Computed values

La (lanthanum metal) (space group Fm-3m, #225); GGA-PBEsol; volume 34.5 Å³ per atom [measured: La (P63/mmc): volume 37.42 Å³/atom (diffraction)]
CuTe (space group P-3m1); r2SCAN+rVV10; volume 23.5 Å³ per atom [measured: CuTe (Pmmn): volume 21.37 Å³/atom (diffraction)]
Sr3Po2Br2 (space group R-3m, #166); r2SCAN+rVV10; volume 36.9 Å³ per atom
Sc3Rh2Au2 (space group I4/mmm, #139); r²SCAN; volume 17.4 Å³ per atom
LaTaO4 (lanthanum orthotantalate) (space group P2/c, #13); r²SCAN; volume 13.8 Å³ per atom [measured: LaTaO4 (Cmc21): volume 13.70 Å³/atom (diffraction)]
YCuI4 (space group C2/m, #12); r2SCAN+D4; volume 37.0 Å³ per atom
Ti3CdTlB4 (space group P3m1, #156); r²SCAN; volume 12.5 Å³ per atom
SrVSi2O6 (space group C2/c, #15); r²SCAN; volume 11.8 Å³ per atom
CoTeSe (space group Pca2_1, #29); r²SCAN; volume 19.3 Å³ per atom
LaCo4P12 (space group Im-3, #204); r²SCAN; volume 14.0 Å³ per atom
CsY2Hf3N6 (space group P-3m1); r²SCAN; volume 14.4 Å³ per atom
Fe2MnSi (space group Ama2, #40); r²SCAN; volume 11.8 Å³ per atom [measured: Fe2MnSi (Fm-3m): volume 10.92 Å³/atom (diffraction)]
Li2CdSiTe2S2 (space group C2); r²SCAN; volume 25.0 Å³ per atom
CuZr2O5 (space group P-1, #2); r2SCAN+U+rVV10; volume 11.5 Å³ per atom
NiCuGeAs (space group R-3m); r2SCAN+rVV10; volume 15.0 Å³ per atom
Pb2Sc12N8S3 (space group P-6m2, #187); r²SCAN; volume 14.5 Å³ per atom
AgPdTe4 (space group P-3m1); rev-vdW-DF2; volume 25.4 Å³ per atom
K28H26O (space group Cm); r2SCAN+rVV10; volume 22.7 Å³ per atom
Sr(NO3)2 (strontium dinitrate) (space group Pa-3, #205); GGA-PBEsol; volume 12.9 Å³ per atom [measured: volume 13.09 Å³/atom (diffraction)]
Sr2ZnSi (space group P2_1/m, #11); r²SCAN; volume 29.5 Å³ per atom
Cs2CdZn5O7 (space group Pmn2_1, #31); r2SCAN+rVV10; volume 14.5 Å³ per atom
Hf10Sn2Sb6O (space group C2, #5), non-spin-polarized; r²SCAN; volume 21.1 Å³ per atom
Ag7NiAl7SiTe16 (space group P2, #3); HSEsol; volume 29.5 Å³ per atom
Sr2LaV2O7 (space group Cmcm, #63); r²SCAN; volume 12.6 Å³ per atom